DFT results

According to r2SCAN meta-GGA, the (010) surface plane of Ga<sub>4</sub>Ti<sub>3</sub>Hf<sub>2</sub> (Cmcm) has a work function of 3.88 eV.

At the r2SCAN meta-GGA level, the (010) surface plane of FeMoTa<sub>4</sub> (Cmmm) shows a work function of 3.94 eV.

According to r2SCAN meta-GGA, the (100) surface plane of titanium monoxide (Fm-3m) has a work function of 1.88 eV. Experiment gives TiO (phase not stated) a work function of 4.7 eV (photoemission spectroscopy).

At the r2SCAN meta-GGA level, the (130) surface plane of Sn<sub>2</sub>Pt<sub>3</sub> (Cmcm) shows a work function of 4.79 eV.

According to r2SCAN meta-GGA, the (10-13) surface plane of Mo<sub>4</sub>W<sub>3</sub>Nb<sub>2</sub> (P-3m1) has a work function of 4.58 eV.

At the DFT (PBEsol) level, the (213) surface plane of diplatinum silicide (I4/mmm) shows a work function of 5.19 eV. Measurements on Pt2Si (I4/mmm) find a work function of 5.17 eV (photoemission in ultrahigh vacuum).

According to r2SCAN+rVV10, the (10-10) surface plane of η-Zn<sub>2</sub>Mg (P6<sub>3</sub>/mmc) has a work function of 4.05 eV.

At the r2SCAN meta-GGA level, the (111) surface plane of PtCo<sub>3</sub> (Pm-3m) shows a work function of 5.01 eV.

At the r2SCAN meta-GGA level, the (201) surface plane of TiZr<sub>2</sub>N<sub>2</sub> (C2/m) shows a work function of 2.79 eV.

According to r2SCAN meta-GGA, the (11-22) surface plane of Zr<sub>5</sub>Ge<sub>4</sub> (P6<sub>3</sub>/mcm) has a work function of 4.03 eV.

At the r2SCAN meta-GGA level, the (11-21) surface plane of Zr<sub>6</sub>N (P-31m) shows a work function of 3.76 eV.

According to r2SCAN meta-GGA, the (11-20) surface plane of BeRu<sub>3</sub>V<sub>2</sub> (P-3m1) has a work function of 4.86 eV.

According to r2SCAN meta-GGA, the (112) surface plane of NiLaGeH (P4/nmm) (spin polarization neglected) has a work function of 3.26 eV.

At the r2SCAN+rVV10 level, the (100) surface of NbNi3 (Pmmn) (no spin) shows a work function of 4.87 eV.

According to r2SCAN meta-GGA, the (112) surface plane of MgLaSi<sub>2</sub> (I4<sub>1</sub>/amd) has a work function of 3.62 eV.

According to r2SCAN meta-GGA, the (001) surface plane of Pb<sub>3</sub>La<sub>6</sub>N<sub>2</sub> (I4/mmm) has a work function of 2.88 eV.

At the r2SCAN meta-GGA level, the (105) surface plane of Ir<sub>2</sub>SrGe<sub>2</sub> (I4/mmm) shows a work function of 3.34 eV.

According to r2SCAN+rVV10, the (001) surface plane of Ga<sub>3</sub>Sc<sub>6</sub>O<sub>2</sub> (I4/mmm) has a work function of 3.31 eV.

According to r2SCAN meta-GGA, the (201) surface plane of AgPd<sub>2</sub>Pr<sub>2</sub> (P4/mbm) has a work function of 3.13 eV.

According to r2SCAN meta-GGA, the (101) surface plane of HgTh<sub>2</sub> (I4/mcm) has a work function of 3.33 eV.

According to r2SCAN meta-GGA, the (110) surface plane of Al<sub>2</sub>Ta<sub>3</sub>C (P4<sub>1</sub>32) has a work function of 4.23 eV.

According to r2SCAN meta-GGA, the (101) surface plane of IrFeMg (Imma) has a work function of 3.42 eV.

At the r2SCAN meta-GGA level, the (110) surface of Sc2Ir5GaB2 (P4/mbm) shows a work function of 4.20 eV.

According to r2SCAN meta-GGA, the (101) surface of Ti2TcSi6 (C222) has a work function of 4.34 eV.

At the r2SCAN+rVV10 level, the (11-4) surface plane of AuCo<sub>2</sub>Te<sub>4</sub> (C2/m) (spin polarization neglected) shows a work function of 4.92 eV.

At the r2SCAN+rVV10 level, the (01-13) surface plane of Sn<sub>3</sub>AuSe<sub>2</sub> (P-3m1) shows a work function of 4.21 eV.

At the r2SCAN meta-GGA level, the (110) surface of TiPtZn2 (Fm-3m) shows a work function of 4.53 eV.

According to r2SCAN+rVV10, the (11-20) surface plane of Zn<sub>2</sub>Rh<sub>3</sub>Ti (P-3m1) has a work function of 4.73 eV.

At the r2SCAN meta-GGA level, the (201) surface of ZrPtGa (Pnma) shows a work function of 3.94 eV.

At the r2SCAN meta-GGA level, the (110) surface plane of OsPa (Pm-3m) shows a work function of 3.16 eV.

At the r2SCAN meta-GGA level, the (11-23) surface plane of molybdenum triboride (R-3m) shows a work function of 4.67 eV.

According to r2SCAN+rVV10, the (20-1) surface plane of Al<sub>7</sub>Pd<sub>4</sub>Y<sub>3</sub> (C2/m) has a work function of 4.20 eV.